When chalcopyrite ZnSnAs2 is calculated with HSE06+D3, the volume per atom is 24 Å³ per atom. As measured, ZnSnAs2 (I-42d) has a volume of 25.04 Å³/atom (diffraction).